Crystal	Symmetry	System	Method	Remark	Result	lab value
L21 SnCuNi2	-	-	PET-OMat-S (machine-learned potential)	-	V/N 13.3 Å3/atom	volume = 13.05 Å³/atom (diffraction)
Zn5Hg3S6Te2	No. 156	+0.5% uniaxial strain parallel to [0001]	revPBE0	-	computed direct band gap 1.264 eV; energy relative to the unstrained structure 0.178 meV atom⁻¹; tension-positive uniaxial stress 0.464 GPa	-
K2SeF2Cl4	No. 139	-	DFT (r2SCAN)	-	effective mass of electrons 0.79 m0	-
NiAgCu2In2	P3m1	-	HSEsol	-	V/N 15.0 Å3/atom	-
InCuPd4	No. 216	-	DFT (LDA)	-	V/N 15.6 Å3/atom	-
PbY2Si	No. 38	-	MS1	-	ΔEf -0.65 eV per atom	-
Mo2As3	No. 12	-	DFT (r2SCAN)	-	shortest As–neighbor distance in the first coordination shell 2.474 Å; longest center-to-vertex distance in the As coordination polyhedron 2.600 Å	-
chalcopyrite MgSiAs2	No. 122	-	DFT-PBEsol	-	computed direct band gap 1.060 eV	optical gap = 1.83 eV (at an unstated temperature)
Sc4HfTaCo6	I4/mmm	-	SevenNet-0 (machine-learned potential)	-	lowest zone-centre optic mode frequency (negative when imaginary) 45.19 cm^-1	-
AgCo6Ni	No. 123	-	DFT (r2SCAN)	-	net magnetization 1.52 μB per atom	-
C2Cl4N3P	Cmcm	at 1.5 GPa	PBEsol+D3	-	computed direct band gap 3.549 eV	-
Bi2CdO4	No. 12	-	r²SCAN+rVV10	-	V/N 15.4 Å3/atom	Bi2CdO4 (I41/amd): volume = 17.49 Å³/atom (293 K, diffraction)
AlCd2AgTe4	No. 121	-	TASK	-	computed direct band gap 2.151 eV	-
Ga3In2P5	No. 8	uniaxial ε_[010] = +2.4%, ε⊥ = 0	hybrid DFT (HSE06)	-	computed direct band gap 1.839 eV; energy relative to the unstrained structure 5.497 meV atom⁻¹; tension-positive uniaxial stress 3.371 GPa	Ga0.6In0.4P (alloy, F-43m): optical gap = 1.85 eV (continuous film 3-3.5 nm thick on GaP(111), made by In ion implantation and annealing, optical absorption edge extrapolation)
Mg4LiBa3	No. 123	-	PET-MAD-S 1.6 (machine-learned potential)	without LO-TO splitting	highest phonon wavenumber at q = 0 (without LO–TO splitting) 239 cm^-1	-
NiAg	Pmma	spins ferromagnetic	DFT-PBEsol	-	a-axis lattice constant 4.362 Å; unit cell dimension b 2.680 Å; c lattice constant 4.619 Å; D_calc 10.24 g/cm^3; ⟨dNN⟩ 2.597 Å	-
Cu8AgNiPt2	No. 10	-	DFT-PBEsol	-	density of states N(E) averaged over approximately EF ± 0.4 eV 0.581 states/eV per atom	-
Cu2B2S3Se	No. 7	uniaxial ε_[100] = +3%, ε⊥ = 0	hybrid DFT (HSE06)	-	computed direct band gap 2.656 eV; median of the optical transition energies 6.654 eV	-
Ir2ScHf	No. 225	-	AM05	-	V/N 16.6 Å3/atom	-
Al2Mo5Ti	No. 115	-	hybrid DFT (HSE06)	-	ΔEf -0.27 eV per atom	-
Mn3SnSTe3	No. 156	-	DFT (r2SCAN)	-	V/N 32.1 Å3/atom	-
MoBa3S6	No. 12	-	TASK	doubtful	hole effective mass (harmonic mean over directions) 0.966 m0	-
ZnCu2O4	No. 88	+2.4% (001) biaxial strain	DFT (r2SCAN)	-	εzz (z normal to the (001) plane) -2.463 %	-
Ti4O4TeS3	No. 107	-	r²SCAN+D3(BJ)	-	D_calc 4.506 g/cm^3; ⟨dNN⟩ 2.247 Å; a-axis lattice constant 4.666 Å; c lattice constant 16.22 Å; avg. NN distance at the Ti site (4 neighbors) 2.018 Å	-
C51H33Cl3O4S4	No. 1	at p = 2 GPa	r²SCAN+D3(BJ)	doubtful: the cell isn't fully relaxed; without LO-TO splitting	highest phonon wavenumber at q = 0 (without LO–TO splitting) 3250 cm^-1	-
W3Si5C8	P3m1	-	DFT-PBEsol	-	V/N 11.3 Å3/atom	-
C4H10N4S2	No. 2	at p = 4 GPa	TASK	doubtful	hole effective mass (harmonic mean over directions) 2.232 m0	-
CaSiCl6	No. 148	-	DFT-PBEsol	-	ΔEf -1.56 eV per atom	-
Co3Ta2Si	No. 194	-	rMS-RPBEl	-	density of states N(E) averaged over approximately EF ± 0.4 eV 0.959 states/eV per atom	-
SnZnY2O6	No. 12	-	hybrid DFT (HSE06)	-	absorption edge at α = 10 μm⁻¹ 5.942 eV; R at 589 nm 10.68 %; refractive index n (λ = 589 nm) 1.971; k at 589 nm 0.000; refractive index n (λ = 193 nm) 2.528; k at 193 nm 0.266	-
AuCu7	No. 187	-	DFT (r2SCAN)	-	density of states N(E) averaged over approximately EF ± 0.2 eV 0.325 states/eV per atom	-
FeSr2O3H	No. 71	-	SevenNet-l3i5 (machine-learned potential)	-	VRH shear modulus G 56.89 GPa; aggregate Young's modulus Y (VRH) 147.2 GPa; Poisson's ratio (Hill) 0.293; longitudinal sound speed in the polycrystalline material 6.281 km s⁻¹; transverse acoustic velocity vT in polycrystalline form 3.396 km s⁻¹; Debye temperature (elastic) 474.3 K	-